Crystal; Space group; Case; Method; Result; experiment
CsICl2; R-3m; -; SCAN; formation energy per atom -1.42 eV/atom; formation enthalpy -511 kJ/mol, or -1.324 eV/atom (powder, reaction calorimetry with aqueous silver nitrate)
CoLiF4; P2_1/c; uniaxially strained by +2% along [010]; PBE; "longest center-to-vertex distance in the F coordination polyhedron 2.042 Å; mean strain normal to the load axis -0.658 %"; -
Mg2Pt; P6222; -; LDA; calculated Eg 0.00 eV; -
ordered Cd0.75Zn0.25Se; P3m1; uniaxially strained by +1.5% along [11-20]; PBEsol; volume per atom 26.7 Å^3/atom; -